DFT results

Ba1 K2 Mn1 O8 V2 (P-3m1), ε_biax = +2% in the (11-20) plane, all other strains zero; PBEsol+U; maximum atom-resolved spin moment 4.607 Bohr magnetons
Ba2MnB2O6 (R-3m); DFT-LDA (remark: not the ground state); maximum atom-resolved spin moment 4.321 Bohr magnetons; spin-orbit-induced magnetic anisotropy energy (positive for an easy axis) 0.006 meV atom⁻¹; MCA energy density (+ easy axis, − easy plane) 0.076 MJ/m³; orbital moment m_orb of the most strongly magnetic element 0.005 Bohr magnetons
Fe1 Pd3 (Pmmn), magnetic ordering: 90° spiral; DFT (PBEsol); maximum atom-resolved spin moment 3.207 Bohr magnetons; total energy with respect to the ferromagnetically initialised state 98.30 meV per Fe atom [experiment: Fe1 Pd3 (ordered, Pm-3m): ordered moment = 3.1 μB (for Fe)]
Mn1 Si1 Te4 Tl2 (I-42m); rSCAN; maximum atom-resolved spin moment 4.274 Bohr magnetons
MoPO5 (C2/c), at 8 GPa; SCAN0; maximum atom-resolved spin moment 0.887 Bohr magnetons
Cr2 Cu2 S5 Sr2 Te1 (Pm); DFT-LDA; maximum atom-resolved spin moment 2.767 Bohr magnetons
layered LiCrO2 (R-3m), spins ferromagnetic; DFT (PBEsol); maximum atom-resolved spin moment 2.395 Bohr magnetons [experiment: LiCrO2 (R-3m): ordered moment = 2.68 μB (for Cr, give or take 0.13)]
ilmenite NiTiO3 (R-3); DFT (PBEsol); maximum atom-resolved spin moment 1.486 Bohr magnetons [experiment: ordered moment = 2.25 μB (ilmenite, for Ni)]
C14H26NiO6 (P-1); r2SCAN meta-GGA; maximum atom-resolved spin moment 1.688 Bohr magnetons
SrFeAlSe4 (P4/nbm); r2SCAN meta-GGA; maximum atom-resolved spin moment 3.755 Bohr magnetons
K2VCl3F (Immm), spins alternating (110) planes; r2SCAN meta-GGA; maximum atom-resolved spin moment 2.646 Bohr magnetons
FeIr2 (C2/m), spins parallel; DFT (PBEsol); maximum atom-resolved spin moment 2.066 Bohr magnetons; density of states N(E) averaged over approximately E_F ± 0.4 eV 1.148 states/eV per atom; spin polarization near the Fermi level 10.48 %
Er1 Ga4 Sc2 (I4/mmm); DFT (PBEsol); maximum atom-resolved spin moment 2.509 Bohr magnetons
Br2 Cr1 (Cmc21); r2SCAN meta-GGA (remark: not the ground state); maximum atom-resolved spin moment 3.519 Bohr magnetons
La2ScFeO6 (P-6m2); PBEsol+SOC; maximum atom-resolved spin moment 3.906 Bohr magnetons; maximum absolute local orbital moment 0.022 Bohr magnetons
W3VSe8 (P-6m2), -1.6% biaxial strain in the (10-10) plane; MS0; maximum atom-resolved spin moment 1.103 Bohr magnetons
Al1 B1 Mn1 O6 Sn1 (R3), constrained to the HgAlBSnO6 lattice; r2SCAN meta-GGA; maximum atom-resolved spin moment 4.537 Bohr magnetons
Cu2 Hf1 Mn1 S4 (Fmm2); mBEEF; maximum atom-resolved spin moment 4.276 Bohr magnetons
Er1 F1 O1 (R-3m); DFT-LDA; maximum atom-resolved spin moment 2.853 Bohr magnetons
Ag2 Mn2 Ni1 O6 (R3); TM; maximum atom-resolved spin moment 2.711 Bohr magnetons
hexagonal CsVCl3 (P63/mmc); r2SCAN meta-GGA; maximum atom-resolved spin moment 2.648 Bohr magnetons [experiment: ordered moment = 1.97 μB (for V, extrapolated to 0 K, by neutron scattering)]
TiAlO3 (R-3), +0.5% biaxial strain in the (0001) plane; HSE06 hybrid DFT; maximum atom-resolved spin moment 0.861 Bohr magnetons
Cr1 I6 Li1 Rb2 (P-3m1), -0.75% isotropic strain within the (0001) plane; r2SCAN meta-GGA; maximum atom-resolved spin moment 2.913 Bohr magnetons
S4 Te2 V1 Zr2 (Cm), under +3% shear between [010] and [001]; HSE06+D3(BJ); maximum atom-resolved spin moment 1.809 Bohr magnetons
Co1 Cu1 Rb1 Te2 (I-4m2), constrained to the RbCuMnTe2 lattice; HSE06 hybrid DFT; maximum atom-resolved spin moment 2.527 Bohr magnetons
Cu2 S5 Sr2 U1 (C2/m), +3% strain applied along the [001] axis; r2SCAN meta-GGA; maximum atom-resolved spin moment 2.089 Bohr magnetons
Ni2 O7 P1 V1 (Cm), uud spin arrangement; HSE06 hybrid DFT; maximum atom-resolved spin moment 1.739 Bohr magnetons; total energy relative to the ferromagnetically initialised calculation 0.135 meV per Ni atom
F4 Ir1 (Fdd2), at 7.5 GPa; DFT (PBEsol) (remark: doubtful: differences from other cells or methods may come from unequal k-meshes, smearings or other settings); maximum atom-resolved spin moment 0.438 Bohr magnetons
Cr1 Cs2 F5 (P4/mmm); HSE06 hybrid DFT; maximum atom-resolved spin moment 2.855 Bohr magnetons
In1 Mn1 Rh2 (P4/mmm), uud spin arrangement; PBEsol+SOC; maximum atom-resolved spin moment 3.589 Bohr magnetons; maximum absolute local orbital moment 0.023 Bohr magnetons; energy difference ΔE with respect to the FM-initialised solution 30.68 meV per Mn atom
Au1 Cr1 Se4 (P2/m), magnetic ordering: 120° spiral; HSE06 hybrid DFT; maximum atom-resolved spin moment 3.063 Bohr magnetons
Cl1 Eu2 H3 (P-3m1), +2.4% isotropic strain within the (0001) plane; LDA+U; maximum atom-resolved spin moment 6.741 Bohr magnetons